With DFT-HSE06, we obtain for CsPbBr3 (Cmcm) (+1% [100] uniaxial strain) an a-axis lattice constant of 4.579 Å, a lattice parameter b of 15.26 Å, a unit-cell edge length c of 11.47 Å, a mass per unit volume of 4.806 g/cm³, an average nearest-neighbor distance ⟨dNN⟩ of 3.165 Å and a shortest Pb nearest-neighbour distance of 3.016 Å. Measurements on unstrained CsPbBr3 (orthorhombic, Pnma) find a density of 4.86 g/cm³.
Calculations on CuInSe2 (P-4m2) with DFT-r2SCAN yield an a-axis lattice constant of 4.123 Å, a unit-cell edge length c of 5.781 Å, a mass per unit volume of 5.682 g/cm³ and an average nearest-neighbor distance ⟨dNN⟩ of 2.473 Å. When CuInSe2 (tetragonal, I-42d) is measured, the density is 5.78 g/cm³.
Calculations on Ti6MoWFe4 (I4/mmm) with DFT-r2SCAN yield an a-axis lattice constant of 4.230 Å, a unit-cell edge length c of 18.51 Å, a mass per unit volume of 7.927 g/cm³ and an average nearest-neighbor distance ⟨dNN⟩ of 2.594 Å.
Calculations on Co3PdNi4 (C2/m) (ε_biax = +2% in the (100) plane) with DFT-PBEsol yield an a-axis lattice constant of 7.825 Å, a lattice parameter b of 3.569 Å, a unit-cell edge length c of 7.166 Å, a mass per unit volume of 9.647 g/cm³, an average nearest-neighbor distance ⟨dNN⟩ of 2.430 Å and a shortest Pd nearest-neighbour distance of 2.520 Å.
Calculations on C14H12Cl6Si2 (P-1) (ε_biax = +1% in the (001) plane) with HSE06+D3 yield an a-axis lattice constant of 6.504 Å, a lattice parameter b of 8.708 Å, a unit-cell edge length c of 9.461 Å, a mass per unit volume of 1.589 g/cm³, an average nearest-neighbor distance ⟨dNN⟩ of 1.318 Å and a shortest C nearest-neighbour distance of 1.082 Å.
Calculations on 1T-Nb2CS2 (P-3m1) with r2SCAN+D3(BJ) yield an a-axis lattice constant of 3.272 Å, a unit-cell edge length c of 8.569 Å, a mass per unit volume of 5.476 g/cm³, an average nearest-neighbor distance ⟨dNN⟩ of 2.334 Å, a shortest C nearest-neighbour distance of 2.232 Å and a maximum first-shell bond length around carbon of 2.232 Å. Experiment gives it a = 3.269, c = 8.547 Å (diffraction).
Calculations on Hg8SeTe7 (Pmm2) with DFT-r2SCAN yield an a-axis lattice constant of 4.625 Å, a lattice parameter b of 9.252 Å, a unit-cell edge length c of 12.99 Å, a mass per unit volume of 7.696 g/cm³ and an average nearest-neighbor distance ⟨dNN⟩ of 2.804 Å.
Calculations on FePt2Zn (P4/mmm) (ε_biax = +1.2% in the (001) plane) with DFT-PBEsol yield an a-axis lattice constant of 2.802 Å, a unit-cell edge length c of 7.051 Å, a mass per unit volume of 15.34 g/cm³, an average nearest-neighbor distance ⟨dNN⟩ of 2.645 Å, a shortest Zn nearest-neighbour distance of 2.666 Å and a maximum first-shell bond length around zinc of 2.802 Å.
With DFT-r2SCAN, we obtain for kyanite (Al2SiO5) (ε_biax = -1.2% in the (100) plane) an a-axis lattice constant of 5.596 Å, a lattice parameter b of 7.037 Å, a unit-cell edge length c of 7.756 Å, a mass per unit volume of 3.737 g/cm³, an average nearest-neighbor distance ⟨dNN⟩ of 1.709 Å and a shortest Al nearest-neighbour distance of 1.804 Å. In experiments on Al2SiO5 (P-1), a = 7.12, b = 7.848, c = 5.574 Å (single crystal, single-crystal X-ray diffraction, on the paper's own axes). In experiments on unstrained Al2SiO5 (kyanite, P-1), the density is 3.6 g/cm³.
Calculations on Cd4AsSe2I (Fmm2) with DFT-HSE06 yield an a-axis lattice constant of 8.903 Å, a lattice parameter b of 8.910 Å, a unit-cell edge length c of 12.65 Å, a mass per unit volume of 5.357 g/cm³ and an average nearest-neighbor distance ⟨dNN⟩ of 2.654 Å.
With DFT-r2SCAN, we obtain for NbPtAg3Pd (Pm) (ordered Amm2 structure) an a-axis lattice constant of 3.815 Å, a lattice parameter b of 3.980 Å, a unit-cell edge length c of 6.779 Å, a mass per unit volume of 12.07 g/cm³ and an average nearest-neighbor distance ⟨dNN⟩ of 2.747 Å.
With DFT-r2SCAN, we obtain for InSnBi (Pnma) (ε_biax = +0.5% in the (010) plane) an a-axis lattice constant of 9.717 Å, a lattice parameter b of 3.265 Å, a unit-cell edge length c of 11.21 Å, a mass per unit volume of 8.267 g/cm³, an average nearest-neighbor distance ⟨dNN⟩ of 3.189 Å and a shortest Bi nearest-neighbour distance of 3.151 Å.
With DFT-r2SCAN, we obtain for HfZr4N5 (I4/mmm) (ε_biax = -2.4% in the (001) plane) an a-axis lattice constant of 3.152 Å, a unit-cell edge length c of 23.17 Å, a mass per unit volume of 8.850 g/cm³, an average nearest-neighbor distance ⟨dNN⟩ of 2.230 Å, a shortest N nearest-neighbour distance of 2.229 Å and a maximum first-shell bond length around nitrogen of 2.347 Å.
Calculations on FePd4Ni4 (I4/mmm) (ε_biax = +3% in the (110) plane) with DFT-r2SCAN yield an a-axis lattice constant of 7.952 Å, a unit-cell edge length c of 3.742 Å, a mass per unit volume of 10.08 g/cm³, an average nearest-neighbor distance ⟨dNN⟩ of 2.553 Å, a shortest Ni nearest-neighbour distance of 2.480 Å and a maximum first-shell bond length around nickel of 2.736 Å.
Calculations on Co2PdNi3 (P2/m) with DFT-PBEsol yield an a-axis lattice constant of 4.357 Å, a lattice parameter b of 2.520 Å, a unit-cell edge length c of 6.121 Å, a mass per unit volume of 9.893 g/cm³, an average nearest-neighbor distance ⟨dNN⟩ of 2.435 Å and an angle β between the conventional lattice vectors a and c of 90.17 °.
With DFT-r2SCAN, we obtain for SnCdSeTe (Pmmm) (at 2 GPa) an a-axis lattice constant of 5.984 Å, a lattice parameter b of 5.972 Å, a unit-cell edge length c of 5.973 Å, a mass per unit volume of 6.810 g/cm³, an average nearest-neighbor distance ⟨dNN⟩ of 2.986 Å and an average nearest-neighbor distance at the 6-coordinate Cd site of 2.988 Å.